{"compound": "BaTiP2", "space_group": "P4/nmm", "method": "PET-MAD, harmonic, on a structure that the potential relaxed and DFT didn't", "lowest Γ-point optical phonon frequency from a machine-learned potential (negative if imaginary) [cm⁻¹]": 60, "ω_max(Γ) (MLIP, no LO-TO splitting) [cm⁻¹]": 454, "phonon ω_min over cell-doubling q (ML potential, < 0 if imaginary) [cm⁻¹]": 34, "MLIP minimum phonon frequency ω_min (negative if imaginary, otherwise 0) [cm⁻¹]": 0, "MLIP maximum phonon frequency [cm⁻¹]": 454, "average vibrational frequency calculated with a machine-learned force field [cm⁻¹]": 201}
{"compound": "orthorhombic lead(II) oxide", "method": "r2SCAN+rVV10", "compression modulus [GPa]": 29, "experimental value": "bulk modulus 22.7 GPa (massicot, single crystal, isothermal, single-crystal XRD compression)"}
{"compound": "paramelaconite (Cu4O3)", "method": "r2SCAN+U+rVV10", "volume [Å^3/atom]": 12, "experimental value": "volume 12.09 Å³/atom (diffraction)"}
{"compound": "rhombohedral NdCuO3", "space_group": "R-3c", "method": "HSE06", "volume [Å^3/atom]": 11}
{"compound": "triclinic BaZrNbSe5", "space_group": "P-1", "method": "r²SCAN", "formation energy per atom [eV atom⁻¹]": -1.6}
{"compound": "tetragonal GaGe2As", "space_group": "I-42d", "method": "r2SCAN+rVV10", "calculated bandgap energy [eV]": 0.2}
{"compound": "orthorhombic GeNb2O7", "space_group": "Pnma", "method": "r2SCAN+rVV10", "volume [Å^3/atom]": 12}
{"compound": "Co3Te4", "space_group": "Fd-3m", "method": "r²SCAN", "volume [Å^3/atom]": 22}
{"compound": "triclinic InAlNbTe5", "space_group": "P1", "method": "r2SCAN+rVV10", "remark": "the magnetic order is undecided", "maximum local magnetic moment [Bohr magnetons]": 0.69, "μ0M [T]": 0.04, "magnitude of the spin polarization at the Fermi level [%]": 10, "energy by which FM order is favored over the best competing order [meV per magnetic atom]": 0.0}
{"compound": "monoclinic La2MgPtSe5", "space_group": "P2_1/c", "method": "r2SCAN+rVV10", "density ρ [g/cc]": 6.51, "decomposition energy ΔEd (compound minus competing phases) [meV per atom]": 131, "crystal binding energy relative to isolated atoms [eV atom⁻¹]": 4.91}
{"compound": "triclinic TaFeAl2", "space_group": "P-1", "method": "r²SCAN", "calculated bandgap energy [eV]": 0.0}
{"compound": "monoclinic CuGaMoO5", "space_group": "P2_1/c", "method": "r²SCAN", "density ρ [g/cc]": 5.49, "decomposition energy ΔEd (compound minus competing phases) [meV per atom]": 69, "crystal binding energy relative to isolated atoms [eV atom⁻¹]": 5.05}
{"compound": "V3FeCo4", "space_group": "Im-3m", "method": "r2SCAN+rVV10", "maximum local magnetic moment [Bohr magnetons]": 3.12, "μ0M [T]": 1.31, "magnitude of the spin polarization at the Fermi level [%]": 74, "energy by which FM order is favored over the best competing order [meV per magnetic atom]": 66}
{"compound": "monoclinic La4Fe6O15(2 0 -1) slab", "space_group": "Cm", "method": "r²SCAN", "remark": "may be polar", "surface formation energy [J m⁻²]": 1.1}
{"compound": "CaLa2IrO6", "space_group": "R-3", "method": "r²SCAN", "density ρ [g/cc]": 7.31, "decomposition energy ΔEd (compound minus competing phases) [meV per atom]": 35, "crystal binding energy relative to isolated atoms [eV atom⁻¹]": 6.19}
{"compound": "triclinic zinc pyrovanadate (Zn2V2O7)", "space_group": "P-1", "method": "r²SCAN", "compression modulus [GPa]": 93, "experimental value": "Zn2V2O7 (C2/c): bulk modulus 58 GPa (powder, synchrotron XRD under pressure)"}